Simulation summary

Formula & Space group & System & Functional & Remark & Result & observed \\
\hline
orthorhombic HfFeCoNi & Pmm2 & - & PBEsol & - & density of states within about 0.2 eV of the Fermi level 0.947 states/eV per atom; mean Fermi velocity 2.246 10⁵ m/s; spin polarisation near the Fermi level -66.50 %; largest spin moment on one atom 2.573 μB & - \\
monoclinic ordered Mg0.6Zn0.4O & C2/m & uniaxial [001] strain of -1.5% & PBEsol & - & volume 9.4 Å³/atom & - \\
orthorhombic HfPdNi & Pnma & under 10 GPa & LDA & - & volume 14.1 Å³/atom & - \\
2H-SnS2 & - & - & LDA & - & hole mass (harmonic mean over directions) 0.627 m_e & - \\
hexagonal LaHg2 & P6/mmm & - & MACE-MPA-0 (machine-learned potential) & - & volume 26.9 Å³/atom & volume 25.83 Å³/atom (diffraction) \\
tetragonal Ca2BiTaO6 & I4/m & - & MACE-MPA-0 (machine-learned potential) & - & volume 14.6 Å³/atom & - \\
tetragonal TaW2Co2 & I4/mmm & - & EAM (force field) & - & volume 14.7 Å³/atom & - \\
orthorhombic NbSnO4 & Cmmm & - & SevenNet-0 (machine-learned potential) & - & volume 12.5 Å³/atom & - \\
YTaO4 & P-4m2 & at 5 GPa & PBEsol & - & volume 10.9 Å³/atom & YTaO4 (P2/c) at ambient pressure: volume 12.22 Å³/atom (diffraction) \\
Hg2B & P42/mnm & - & PET-MAD-S 1.6 (machine-learned potential) & without LO-TO splitting & highest zone-center phonon 502 cm-1 & - \\
rhombohedral ordered Sc0.5In0.5N & R-3m & uniaxial [0001] strain of -4.5% & RPBE & - & energy relative to the unstrained cell 23.98 meV/atom; uniaxial stress, positive in tension -13.18 GPa & - \\
CuPt-type In0.5Ga0.5As & - & - & r²SCAN & - & volume 25.6 Å³/atom & - \\
trigonal Ni2NBr & P3m1 & - & PBEsol & - & volume 13.8 Å³/atom & - \\
hexagonal WSSe & P-6m2 & +2% biaxial strain parallel to (0001) & r²SCAN & - & calculated band gap 0.52 eV & WSSe (P3m1): optical gap 1.84 eV (film, 1 layer, photoluminescence band centre) \\
Pb2HfTiO6 & P4/mmm & started as P4/mmm & r²SCAN & - & formation energy -2.68 eV/atom & - \\
hexagonal Hf3Al3C5 & P63/mmc & (10-10) plane strained biaxially by +2%, remaining dimensions unchanged & r²SCAN & - & density of states within about 0.4 eV of the Fermi level 0.078 states/eV per atom; energy relative to the unstrained cell 14.64 meV/atom; mean in-plane stress, positive in tension 9.562 GPa & - \\
Pd6GeSi2 & P-6 & at 6 GPa & r²SCAN & - & density of states within about 0.2 eV of the Fermi level 0.214 states/eV per atom & - \\
In4P2NSb & R3m & - & PBEsol & - & volume 24.7 Å³/atom & - \\
B20 FeSi & - & -4.5% [111] uniaxial strain, lateral dimensions fixed & SevenNet-0 (machine-learned potential) & without LO-TO splitting & highest zone-center phonon 439 cm-1 & unstrained FeSi (cubic, P213): highest zone-centre phonon 466 cm⁻¹ (single crystal, 20 K, infrared reflectivity with Kramers-Kronig analysis) \\
monoclinic Ta3W2C5 & C2/m & - & optB88-vdW & - & density of states within about 0.2 eV of the Fermi level 0.390 states/eV per atom & - \\
monoclinic Ga5AlP3As3 & Cm & uniaxial [100] strain of +2% & PET-OMat-S (machine-learned potential) & - & energy relative to the unstrained cell 2.363 meV/atom; uniaxial stress, positive in tension 1.740 GPa & - \\
monoclinic Ba2LaTaO6 & C2/m & -1% biaxial strain parallel to (001) & PBEsol & doubtful & hole mass (harmonic mean over directions) 1.357 m_e & - \\
fcc Ni & - & - & PBEsol & - & density of states within about 0.2 eV of the Fermi level 1.628 states/eV per atom; mean Fermi velocity 2.896 10⁵ m/s; spin polarisation near the Fermi level -78.80 %; shear modulus (Hill average) 109.6 GPa; Young's modulus (Hill average) 284.0 GPa; elastic constant C11 320.9 GPa & shear modulus 77 GPa (annealed), Young's modulus 207 GPa, C11 246.5 GPa (fcc) \\
orthorhombic Sn7ZnO8 & Pmm2 & - & PET-OMat-S+D3(BJ) (machine-learned potential) & - & volume 17.2 Å³/atom & - \\
MnZnCl2Br2 & C2/m & - & rVV10 & - & shear modulus (Hill average) 10.70 GPa; Young's modulus (Hill average) 28.06 GPa; largest spin moment on one atom 4.319 μB & - \\
rhombohedral ordered CdSn0.5Si0.5O3 & R3 & (10-10) plane strained biaxially by -3.6%, remaining dimensions unchanged & PBEsol & - & mean in-plane stress, positive in tension -14.92 GPa & - \\
tetragonal Pt2CuAl & P4/mmm & uniaxial [001] strain of +1.2% & EAM (force field) & doubtful: it relaxed to a cell whose proportions differ from the given one's by over 8% & energy relative to the unstrained cell 0.744 meV/atom; uniaxial stress, positive in tension 1.444 GPa & - \\
tetragonal ordered ZnS0.5Se0.5 & P-4m2 & +2% biaxial strain parallel to (001) & PBE & - & lowest optical phonon at the zone centre (negative if imaginary) 83.74 cm⁻¹; mean electronic relative permittivity 6.665; long-wavelength refractive index (mean over directions) 2.582 & - \\
SnGeSi2O8 & Cmm2 & - & r²SCAN & - & calculated band gap 2.80 eV & - \\
tetragonal ordered Zr0.5Hf0.5O2 & P-4m2 & +2% biaxial strain parallel to (001) & PBEsol & - & volume 11.3 Å³/atom & - \\
VPtSi & F-43m & - & PET-OMat-S (machine-learned potential) & - & volume 16.5 Å³/atom & - \\
cubic ordered V3Sn0.5Ge0.5 & Pm-3 & +1.5% biaxial strain parallel to (001) & PBE & - & calculated band gap 0.00 eV & - \\